First-principles data

Within r2SCAN, NaBiTeS (space group R3m, rhombohedral) is found to have a volume of 28.2 Å^3/atom. FeNiP4 (space group P2/m) was studied in r2SCAN+rVV10, where its volume equals 13.2 Å^3/atom. Within r2SCAN, YNiPO (space group P4/nmm, tetragonal) is found to have a volume of 14.6 Å^3/atom. ThNF (space group P4/nmm) was studied in r2SCAN+rVV10, where its volume equals 15.9 Å^3/atom. Li6MgBr6Cl2 (space group R3m, rhombohedral) was studied in r2SCAN, where its volume equals 21.1 Å^3/atom. Within r2SCAN+D4, TiGe2TeF6 (space group P1, triclinic) (spin polarisation off) is found to have a volume of 18.7 Å^3/atom. Cs3Tl(TeO3)2 (space group Cm, monoclinic) was studied in HSE06, where its volume equals 25.8 Å^3/atom. Within r2SCAN, MgPo6Te2 (space group P4/nmm, tetragonal) is found to have a volume of 37.3 Å^3/atom. Within r2SCAN, the Li-Pb-Bi compound Li2PbBi (space group Fm-3m, cubic) is found to have a volume of 23.0 Å^3/atom. Within r2SCAN+rVV10, lead titanium oxide (Pb3Ti2O7) (space group Cmc21, orthorhombic) is found to have a volume of 13.6 Å^3/atom. Within r2SCAN+rVV10, full-Heusler Pd2HfGa is found to have a volume of 16.0 Å^3/atom. hexagonal LiZnSb (space group P63mc) was studied in HSE06, where its volume equals 20.4 Å^3/atom. Within LDA, PdTe3Se2 (space group P-3m1, trigonal) is found to have a volume of 24.1 Å^3/atom. Within r2SCAN+rVV10, ZrBrCl (space group Pm) is found to have a volume of 23.4 Å^3/atom. Within r2SCAN+rVV10, RbRh2Bi2 (space group I4/mmm) is found to have a volume of 27.0 Å^3/atom. Within r2SCAN+rVV10, nickel bismuth iodide (Ni4Bi13I6) (space group Immm, orthorhombic) is found to have a volume of 31.6 Å^3/atom. TaSeS (space group P3m1, trigonal) was studied in r2SCAN+rVV10, where its volume equals 20.7 Å^3/atom. SrCaSi (space group Pnma) was studied in r2SCAN+rVV10, where its volume equals 29.9 Å^3/atom. As measured, SrCaSi (Pnma) has a volume of 30.63 Å³/atom (diffraction). barium niobium oxide (Ba2Nb2O5) (space group P4/mmm, tetragonal) was studied in r2SCAN, where its volume equals 15.3 Å^3/atom. thallium copper thorium telluride (Tl2Cu2ThTe4) (space group C2/m, monoclinic) was studied in r2SCAN+rVV10, where its volume equals 29.9 Å^3/atom. strontium feldspar (SrAl2Si2O8) was studied in r2SCAN+rVV10, where its volume equals 13.4 Å^3/atom. Within r2SCAN+rVV10, Na2SiAs2 (space group Ibam, orthorhombic) is found to have a volume of 23.5 Å^3/atom. Within PBEsol, K2TlAsS3 (space group P213) is found to have a volume of 28.5 Å^3/atom. Zr2CuP2 (space group P63/mmc) was studied in PBEsol, where its volume equals 16.0 Å^3/atom.